{"compound": "trigonal Al₃PAs₂", "space_group": "P3m1, No. 156", "system": "Te_P center, +1.2% (0001) biaxial strain ({111} of the parent cubic lattice), 1 out of 4 replaced", "method": "SCAN", "remark": "doubtful", "total spin moment ms of the cell [Bohr magnetons]": 0.111, "largest local spin magnetic moment μ_spin [Bohr magnetons]": 0.004}
{"compound": "(010) monoclinic ZrSiN₂O surface", "space_group": "Cc, No. 9", "system": "slab thickness = 5.7 Å", "method": "PBE", "γ_surf [J m⁻²]": 1.4}
{"compound": "beta-iron monoboride", "method": "PBE", "cell parameter a [Å]": 5.408, "unit-cell parameter b [Å]": 2.946, "lattice constant c [Å]": 3.991, "experimental value": "a = 5.501, b = 2.948, c = 4.06 Å (powder X-ray diffraction, on the paper's own axes)"}
{"compound": "zinc-blende SiGe", "space_group": "F-43m", "system": "(110) surface, 3.9 Å film, hydrogen-capped", "method": "HSE06@PBE", "calculated VBM–CBM gap [eV]": 2.9, "experimental value": "Si0.5Ge0.5 (alloy, amorphous): optical gap 1.43 eV (film, hydrogenated a-Si,Ge:H, about 50 at.% Ge, magnetron sputtered, Tauc plot)"}
{"compound": "trigonal InGa₂Al₉N₁₂", "space_group": "P31m, No. 157", "method": "PBE+D3(BJ)", "calculated VBM–CBM gap [eV]": 2.8}
{"compound": "GeSiO4", "space_group": "Pmn21", "system": "(100) surface, 8.3 Å film", "method": "PBEsol", "CBM depth below vacuum [eV]": 5.7}
{"compound": "(112̄0) hexagonal Ge₃C surface", "space_group": "P6̄m2, No. 187", "system": "slab thickness = 5.5 Å", "method": "PBE", "mean nearest-neighbour (NN) spacing [Å]": 2.123, "height difference between the highest and lowest nuclei in the film [Å]": 4.748, "separation of the closest pair of atoms [Å]": 1.336}
{"compound": "(112̄0) rhombohedral KYS₂ surface", "space_group": "R3̄m, No. 166", "system": "slab thickness = 8.1 Å", "method": "r²SCAN+D3(BJ)", "γ_surf [J m⁻²]": 0.9}
{"compound": "tetragonal BaPbRuSnO₆", "space_group": "I4̄, No. 82", "method": "PBE", "calculated VBM–CBM gap [eV]": 0.0}
{"compound": "orthorhombic CsCuO₂", "space_group": "Cmcm, No. 63", "system": "Zn_Cu center, dopant: Zn, 25%", "method": "PBEsol", "cell parameter a [Å]": 5.210, "unit-cell parameter b [Å]": 12.10, "lattice constant c [Å]": 5.521, "mean dopant-site bond length (CN = 4) [Å]": 1.904, "ΔV_atom/V_atom [%]": 1.296}
{"compound": "trigonal zirconium oxide sulfide", "space_group": "P3m1, No. 156", "system": "freestanding sheet, layer count 1", "method": "rev-vdW-DF2", "remark": "doubtful", "E_vac − E_VBM [eV]": 5.0}
{"compound": "CdSnO3", "space_group": "C2/m", "system": "neutral Sn-on-Cd antisite, 30-atom cell", "method": "PBEsol", "average nearest-neighbor outward relaxation at the defect site [Å]": -0.049, "maximum host-atom displacement Δr_max [Å]": 0.115}